Calculated properties

Task: estimate the r2SCAN meta-GGA result for Ge2NbSi2Ti (C2, No. 5).
Answer: density 6.261 g cm⁻³, nearest-neighbor distance averaged over all atoms 2.580 angstrom, a-axis lattice constant 4.905 angstrom, b-axis lattice constant 8.500 angstrom, c lattice constant 4.990 angstrom and conventional unit cell angle β 119.2 deg

Q: What does GGA-PBE give for BBi2Ga (P3m1, No. 156)?
A: The density is 7.693 g cm⁻³, the nearest-neighbor distance averaged over all atoms is 2.507 angstrom, the a-axis lattice constant is 4.180 angstrom, the c lattice constant is 7.111 angstrom and the B-site bond length averaged over the 4 nearest neighbours is 2.494 angstrom.

Task: estimate the GGA-PBE result for EuCuP (P63/mmc).
Answer: density 7.012 g cm⁻³, nearest-neighbor distance averaged over all atoms 2.597 angstrom, a-axis lattice constant 4.052 angstrom, c lattice constant 8.212 angstrom and Eu-site bond length averaged over the 12 nearest neighbours 3.112 angstrom
In experiments on it, a = 4.123, c = 8.2 Å.

Task: estimate the GGA-PBEsol result for MoTi (R-3m, No. 166).
Answer: density 7.615 g cm⁻³, nearest-neighbor distance averaged over all atoms 2.658 angstrom, a-axis lattice constant 2.996 angstrom, c lattice constant 12.11 angstrom and Ti-site bond length averaged over the 6 nearest neighbours 2.658 angstrom

Task: estimate the GGA-PBEsol result for Sr3ZrOsO7 (I4mm).
Answer: density 6.579 g cm⁻³, nearest-neighbor distance averaged over all atoms 2.141 angstrom, a-axis lattice constant 4.000 angstrom, c lattice constant 20.70 angstrom and Os-site bond length averaged over the 6 nearest neighbours 2.004 angstrom

Task: estimate the DFT-LDA result for AgLaO2 (R-3m, No. 166).
Answer: density 7.962 g cm⁻³, nearest-neighbor distance averaged over all atoms 2.438 angstrom, a-axis lattice constant 3.697 angstrom, c lattice constant 14.73 angstrom and Ag-site bond length averaged over the 6 nearest neighbours 2.517 angstrom

Task: estimate the GGA-PBEsol result for γ-HZr (P4_2/mmc, No. 131).
Answer: density 6.026 g cm⁻³, nearest-neighbor distance averaged over all atoms 2.025 angstrom, a-axis lattice constant 3.194 angstrom, c lattice constant 4.984 angstrom and Zr-site bond length averaged over the 4 nearest neighbours 2.025 angstrom
In experiments on HZr (P42/mmc), a = 3.243, c = 4.948 Å (diffraction).

Task: estimate the GGA-PBE result for Pd4SiGe3 (I4mm).
Answer: density 8.862 g cm⁻³, nearest-neighbor distance averaged over all atoms 2.559 angstrom, a-axis lattice constant 4.932 angstrom, c lattice constant 10.35 angstrom and d_avg (Pd site to first-shell neighbours) 2.732 angstrom

Q: What does GGA-PBEsol give for N3Ta2V (P-6m2, No. 187)?
A: The density is 12.60 g cm⁻³, the nearest-neighbor distance averaged over all atoms is 2.154 angstrom, the a-axis lattice constant is 2.875 angstrom, the c lattice constant is 8.374 angstrom and the Ta-site bond length averaged over the 6 nearest neighbours is 2.199 angstrom.

Task: estimate the GGA-PBE result for WSe3 (Pbca).
Answer: density 5.232 g cm⁻³, nearest-neighbor distance averaged over all atoms 2.366 angstrom, a-axis lattice constant 8.796 angstrom, b-axis lattice constant 8.810 angstrom, c lattice constant 13.79 angstrom and d_avg (Se site to first-shell neighbours) 2.422 angstrom

Task: estimate the GGA-PBE result for Ni2Ru3 (Immm, No. 71).
Answer: density 10.95 g cm⁻³, nearest-neighbor distance averaged over all atoms 2.541 angstrom, a-axis lattice constant 2.650 angstrom, b-axis lattice constant 3.721 angstrom, c lattice constant 12.94 angstrom and Ru-site bond length averaged over the 12 nearest neighbours 2.633 angstrom

Q: What does GGA-PBE give for Co2PtSi6 (Immm, No. 71)?
A: The density is 6.373 g cm⁻³, the nearest-neighbor distance averaged over all atoms is 2.346 angstrom, the a-axis lattice constant is 3.850 angstrom, the b-axis lattice constant is 5.650 angstrom, the c lattice constant is 11.53 angstrom and the Pt-site bond length averaged over the 8 nearest neighbours is 2.498 angstrom.

Task: estimate the GGA-PBE result for ordered Zr0.5Ti0.5S2 (P-4m2, No. 115).
Answer: density 3.779 g cm⁻³, nearest-neighbor distance averaged over all atoms 2.490 angstrom, a-axis lattice constant 4.320 angstrom, c lattice constant 6.295 angstrom and S-site bond length averaged over the 2 nearest neighbours 2.490 angstrom

Q: What does GGA-PBE give for γ-AlTi (P4/mmm, No. 123)?
A: The density is 3.834 g cm⁻³, the nearest-neighbor distance averaged over all atoms is 2.825 angstrom, the a-axis lattice constant is 2.825 angstrom, the c lattice constant is 4.061 angstrom and the Al-site bond length averaged over the 8 nearest neighbours is 2.837 angstrom.
When AlTi (tetragonal P4/mmm) is measured, a = 2.831, c = 4.067 Å (phase in multiphase Ta-doped Ti-Al alloy, XRD Rietveld refinement). When AlTi (γ, tetragonal, P4/mmm) is measured, the density is 3.84 g/cm³.

Task: estimate the GGA-PBEsol result for SiV (Cmmm, No. 65).
Answer: density 5.202 g cm⁻³, nearest-neighbor distance averaged over all atoms 2.463 angstrom, a-axis lattice constant 3.235 angstrom, b-axis lattice constant 4.199 angstrom, c lattice constant 3.715 angstrom and V-site bond length averaged over the 12 nearest neighbours 2.639 angstrom

Q: What does GGA-PBE give for NbTi (Pm-3m, No. 221)?
A: The density is 6.697 g cm⁻³, the nearest-neighbor distance averaged over all atoms is 2.830 angstrom, the a-axis lattice constant is 3.268 angstrom and the Ti-site bond length averaged over the 8 nearest neighbours is 2.830 angstrom.

Q: What does PBE+D3(BJ) give for B7InN6P2 (Cm, No. 8)?
A: The density is 3.196 g cm⁻³, the nearest-neighbor distance averaged over all atoms is 1.563 angstrom, the a-axis lattice constant is 28.98 angstrom, the b-axis lattice constant is 2.700 angstrom, the c lattice constant is 4.482 angstrom and the conventional unit cell angle β is 94.25 deg.

Q: What does GGA-PBEsol give for CdS3Zn2 (P3m1, No. 156)?
A: The density is 4.473 g cm⁻³, the nearest-neighbor distance averaged over all atoms is 2.348 angstrom, the a-axis lattice constant is 3.885 angstrom, the c lattice constant is 9.636 angstrom and the Cd-site bond length averaged over the 4 nearest neighbours is 2.484 angstrom.

Q: What does GGA-PBE give for La4O3Sb2 (P-6m2, No. 187)?
A: The density is 6.188 g cm⁻³, the nearest-neighbor distance averaged over all atoms is 2.626 angstrom, the a-axis lattice constant is 7.649 angstrom, the c lattice constant is 4.487 angstrom and the Sb-site bond length averaged over the 6 nearest neighbours is 3.148 angstrom.

Q: What does GGA-PBE give for CaO24Sr7Zr8 (Pm-3m, No. 221)?
A: The density is 5.058 g cm⁻³, the nearest-neighbor distance averaged over all atoms is 2.256 angstrom, the a-axis lattice constant is 8.341 angstrom and the Zr-site bond length averaged over the 6 nearest neighbours is 2.085 angstrom.

Q: What does r2SCAN meta-GGA give for rock-salt CV (-1% (001) biaxial strain)?
A: The density is 5.949 g cm⁻³, the nearest-neighbor distance averaged over all atoms is 2.053 angstrom, the shortest center-to-vertex distance in the C coordination polyhedron is 2.053 angstrom, the maximum distance from C to its first-shell neighbors is 2.083 angstrom and the εzz (z normal to the (001) plane) is 0.452 %.
In experiments on unstrained CV (cubic, Fm-3m), the density is 5.71 g/cm³.

Q: What does rev-vdW-DF2 give for O4Sn3Sr (Cm, No. 8)?
A: The density is 5.906 g cm⁻³, the nearest-neighbor distance averaged over all atoms is 2.178 angstrom, the a-axis lattice constant is 5.116 angstrom, the b-axis lattice constant is 4.800 angstrom, the c lattice constant is 11.64 angstrom and the conventional unit cell angle β is 92.64 deg.

Task: estimate the GGA-PBE result for NbO6Sr2Ti (P4/mmm, No. 123).
Answer: density 5.322 g cm⁻³, nearest-neighbor distance averaged over all atoms 2.149 angstrom, a-axis lattice constant 4.007 angstrom, c lattice constant 8.006 angstrom and Ti-site bond length averaged over the 6 nearest neighbours 2.000 angstrom

Q: What does GGA-PBE give for AsB (P6_3/mmc, No. 194)?
A: The density is 5.665 g cm⁻³, the nearest-neighbor distance averaged over all atoms is 2.325 angstrom, the a-axis lattice constant is 3.268 angstrom, the c lattice constant is 5.435 angstrom and the shortest B–X distance (X any atom) is 2.325 angstrom.
In the lab, AsB (zincblende, F-43m) shows a density of 5.22 g/cm³ (300 K).